DFT results

- Ba-Hf-Ir-Al compound BaHfIrAl [F-43m]: hybrid DFT (HSE06) calculated minimum direct band gap 1.173 eV, median optical transition energy 2.368 eV
- RbAu [Fm-3m]: DFT (LDA) mean atomic volume 36.8 Å³/atom; vs observed: RbAu (Pm-3m): volume = 34.41 Å³/atom (293 K, diffraction)
- ordered CdSi1.5Ge0.5O5 [P-1]: DFT (r2SCAN) CBM effective mass 0.36 m_e
- Mo-Ru-Ni compound Mo2Ru3Ni [P-6m2]: GAM total magnetic moment per atom 0.13 μ_B/atom
- Mo-Pt-Ag compound MoPt2Ag [P4/mmm]: MACE-MPA-0 (machine-learned potential) (remark: without LO-TO splitting) highest phonon wavenumber at q = 0 (without LO–TO splitting) 167 1/cm
- Hg4SSeTe2 [I-42m], +1.2% uniaxial strain along [110]: DFT (r2SCAN) energy relative to the unstrained structure 0.546 meV/atom, axial stress under uniaxial loading (tensile positive) 0.469 GPa
- ordered Zn0.4Cd0.6Te [I-4m2]: hybrid DFT (HSE06) calculated bandgap 1.71 eV; vs observed: Zn0.4Cd0.6Te (alloy, F-43m): band gap = 1.84 eV (film, 4.5 K, exciton photoluminescence plus binding energy)
- ordered MgS0.5Te0.5 [P3m1], ε_biax = +0.75% in the (0001) plane: hybrid DFT (HSE06) mean atomic volume 28.0 Å³/atom
- B2PAs [P-4m2]: hybrid DFT (HSE06) lattice parameter a 3.284 Å, c 4.650 Å, theoretical density 4.222 g cm⁻³, mean nearest-neighbour distance 1.996 Å, minimum first-shell distance around As 2.046 Å, maximum distance from As to its first-shell neighbors 2.046 Å
- Ba-Ni-Cu compound BaNiCu2 [R3m]: PET-OMat-S (machine-learned potential) elastic stiffness c44 10.03 GPa, Hill-averaged Poisson ratio 0.324
- W2OF8 [C2/m], +3.6% biaxial strain in the (001) plane: rVV10 (remark: without LO-TO splitting) highest phonon wavenumber at q = 0 (without LO–TO splitting) 807 1/cm
- β-gallium nitride: DFT (r2SCAN) theoretical density 6.112 g cm⁻³, mean nearest-neighbour distance 1.948 Å, lattice parameter a 4.498 Å, minimum Ga–neighbor distance d_min 1.948 Å; vs observed: density = 6.095 g/cm³ (zincblende), a = 4.52 Å (3C, 298 K)
- CaF2-type nickel disilicide, ε_biax = -2.25% in the (110) plane: GFN1-xTB (tight binding) lowest optical phonon frequency at Γ (imaginary shown as negative) 121.8 1/cm
- TiSi3C4 [R3m]: DFT (r2SCAN) mean atomic volume 11.0 Å³/atom
- Tl3TeBr [C2/m], ε_biax = -1.5% in the (100) plane: DFT (PBEsol) (remark: without LO-TO splitting) highest phonon wavenumber at q = 0 (without LO–TO splitting) 108 1/cm
- Li2AcBSeS3 [Cm]: DFT (r2SCAN) mean nearest-neighbor distance d_NN(S) 1.937 Å, mean nearest-neighbor distance d_NN(Se) 2.114 Å